HSE06 hybrid DFT predicts that CaTl4O3 [R-3m] has an atomic volume of 21.7 Å³/atom.

r2SCAN meta-GGA gives NiNbB2 [Pnma] an atomic volume of 9.6 Å³/atom.

r2SCAN meta-GGA predicts that AcS3 [P63/m] has an atomic volume of 33.9 Å³/atom.

r2SCAN meta-GGA predicts that ThOS (thorium oxysulfide) [R-3m] has an atomic volume of 22.5 Å³/atom. Experiment gives ThOS (P4/nmm) a volume of 17.62 Å³/atom (100 K, diffraction).

r2SCAN meta-GGA predicts that BeNH [P4/nmm] has an atomic volume of 7.4 Å³/atom.

r²SCAN+rVV10 predicts that Mg4Se3S [R3m] has an atomic volume of 25.1 Å³/atom.

rev-vdW-DF2 gives TiOBr (titanium oxybromide) [Pmmn] an atomic volume of 17.9 Å³/atom. In experiments on it, the volume is 18.77 Å³/atom (diffraction).

DFT (PBEsol) predicts that Sc2Cd6SnC [R-3m] has an atomic volume of 20.5 Å³/atom.

r2SCAN meta-GGA predicts that AuGaTe [R3m] has an atomic volume of 30.5 Å³/atom.

r²SCAN+D4 gives Si(CN2)2 (silicon dicarbodiimide) [Pn-3m] an atomic volume of 20.9 Å³/atom.

vdW-DF-cx predicts that Y2TlTe6 [I4/mmm] has an atomic volume of 30.9 Å³/atom.

r²SCAN+rVV10 gives MgNaAs [P4/nmm] an atomic volume of 22.6 Å³/atom. Experimentally, it has a volume of 23.26 Å³/atom (diffraction).